Calculated properties

Cs2TeF6 [Fm-3m] by DFT-HSE06 => formation energy -2.47 eV per atom
CsCu₂Sc₃Te₆ [C2/m, No. 12] by DFT-r2SCAN => formation energy -1.15 eV per atom
cubic perovskite KO₃Pa by DFT-r2SCAN => formation energy -3.38 eV per atom
Cl₅NbOV [Cc, No. 9] by DFT-PBE => formation energy -1.52 eV per atom
K2ZnTe2 [Imm2] by DFT-r2SCAN => formation energy -0.95 eV per atom
Ba2Au15As2 [R-3m] by DFT-r2SCAN => formation energy -0.25 eV per atom
Ba11Co4O20 [P422] by r²SCAN+U => formation energy -2.24 eV per atom
Ti6Pd2Cd [I4/mmm] by DFT-r2SCAN => formation energy -0.32 eV per atom
KV3O5 [P21] by r²SCAN+U => formation energy -2.40 eV per atom
Fe₃O₆V [Cm, No. 8] by r²SCAN+U+rVV10 => formation energy -1.86 eV per atom
CuBr2 [P21/c] by r²SCAN+rVV10 => formation energy -0.40 eV per atom; vs experiment: CuBr2 (monoclinic, C2/m): formation enthalpy -142 kJ/mol
Ba2ScPaO6 [Fm-3m] by DFT-r2SCAN => formation energy -3.64 eV per atom
CuTa2Se4 [Pmc21] by DFT-r2SCAN => formation energy -0.79 eV per atom
Ni₄Ti₃ [R3̄, No. 148] by DFT-r2SCAN => formation energy -0.40 eV per atom
NiPaPt₂ [Pnma, No. 62], spin polarization neglected by DFT-r2SCAN => formation energy -0.86 eV per atom
Te₃Tl₅ [I4/mcm, No. 140] by DFT-r2SCAN => formation energy -0.35 eV per atom; vs experiment: formation enthalpy -220 kJ/mol (experimental value quoted from earlier work)